Ba1 F6 Li1 Lu1 [P312]; r2SCAN (remark: without LO-TO splitting); highest zone-center phonon frequency 491 cm-1
lithium metasilicate (Li2SiO3) [Cmc21]; r2SCAN (remark: without LO-TO splitting); highest zone-center phonon frequency 1035 cm-1
potassium hexafluorostannate (K2SnF6) [P42/mnm]; r2SCAN (remark: without LO-TO splitting); highest zone-center phonon frequency 585 cm-1
InIrSe [Pmn21]; PBE (remark: without LO-TO splitting); highest zone-center phonon frequency 247 cm-1
barium orthotellurate (Ba3TeO6) [R-3]; r2SCAN (remark: without LO-TO splitting); highest zone-center phonon frequency 698 cm-1
Hg3Ta2F12 [C2/m]; HSE06 (remark: without LO-TO splitting); highest zone-center phonon frequency 703 cm-1
cubic BAs [F-43m]; r2SCAN (remark: without LO-TO splitting); highest zone-center phonon frequency 698 cm-1; vs experimental value: highest zone-centre phonon = 698 cm⁻¹ (zinc blende, single crystal, 294 K, Raman spectroscopy)
Br1 Cl2 Sc1 Y1 [C2/m]; r²SCAN+rVV10 (remark: without LO-TO splitting); highest zone-center phonon frequency 282 cm-1
C2 Li1 N4 Sc1 [C2/m]; r2SCAN (remark: without LO-TO splitting); highest zone-center phonon frequency 2098 cm-1
Ge1 O8 Zr3 [P-43m]; r2SCAN (remark: without LO-TO splitting); highest zone-center phonon frequency 755 cm-1
BaH2S2 [Cmc21]; r²SCAN+rVV10 (remark: without LO-TO splitting); highest zone-center phonon frequency 2645 cm-1
α-rubidium azide; r²SCAN+rVV10 (remark: without LO-TO splitting); highest zone-center phonon frequency 2101 cm-1; vs experimental value: highest zone-centre phonon = 2008 cm⁻¹ (infrared)
Cl1 La1 Se1 [Pnma]; r²SCAN+rVV10 (remark: without LO-TO splitting); highest zone-center phonon frequency 240 cm-1
Lu2Se2ClF [Cmcm]; r²SCAN+D4 (remark: without LO-TO splitting); highest zone-center phonon frequency 508 cm-1
Br5 Pb2 Rb1 [I4/mcm]; r²SCAN+rVV10 (remark: without LO-TO splitting); highest zone-center phonon frequency 147 cm-1
Cs3 F6 In1 [Fm-3m]; r2SCAN (remark: without LO-TO splitting); highest zone-center phonon frequency 509 cm-1
Na4Al3Ge3O12I sodalite; r2SCAN (remark: without LO-TO splitting); highest zone-center phonon frequency 965 cm-1
NaLiNb2O6 [R3]; r2SCAN (remark: without LO-TO splitting); highest zone-center phonon frequency 905 cm-1
gallium(III) telluride (Ga2Te3) [Cc]; r2SCAN (remark: without LO-TO splitting); highest zone-center phonon frequency 232 cm-1
thallium calcium bromide (TlCaBr3) [Cmcm]; r2SCAN (remark: without LO-TO splitting); highest zone-center phonon frequency 212 cm-1
Cs3GaWO6 [P2]; r2SCAN (remark: without LO-TO splitting); highest zone-center phonon frequency 940 cm-1
Br2 Na5 P1 S4 [Amm2]; r²SCAN+rVV10 (remark: without LO-TO splitting); highest zone-center phonon frequency 542 cm-1
BaNbVO6 [Pc]; r2SCAN (remark: without LO-TO splitting); highest zone-center phonon frequency 893 cm-1
Hg1 Na2 Se2 [Ibam]; r²SCAN+rVV10 (remark: without LO-TO splitting); highest zone-center phonon frequency 200 cm-1
Bi1 Br1 Se3 Sn2 [Cm]; r²SCAN+rVV10 (remark: without LO-TO splitting); highest zone-center phonon frequency 169 cm-1
alpha-sodium aluminate; r2SCAN (remark: without LO-TO splitting); highest zone-center phonon frequency 680 cm-1
Ba2 Ge2 O9 Te1 [I222]; r2SCAN (remark: without LO-TO splitting); highest zone-center phonon frequency 731 cm-1
KNa2AgBr4 [I-4m2]; r²SCAN+rVV10 (remark: without LO-TO splitting); highest zone-center phonon frequency 206 cm-1
AlTaO4 [Pbcn]; HSE06 (remark: without LO-TO splitting); highest zone-center phonon frequency 879 cm-1
ScAlSe3 [Cmc21]; r²SCAN+rVV10 (remark: without LO-TO splitting); highest zone-center phonon frequency 410 cm-1
F2 O1 Pb2 [P42/mcm]; r2SCAN (remark: without LO-TO splitting); highest zone-center phonon frequency 446 cm-1
Au1 Na1 S2 [Amm2]; r2SCAN (remark: without LO-TO splitting); highest zone-center phonon frequency 347 cm-1